DFT results

formula; space group; method; cell volume per atom [Å^3/atom]; experimental value
fluorite-type strontium chloride; Fm-3m; r²SCAN; 28.5; volume 28.30 Å³/atom (diffraction)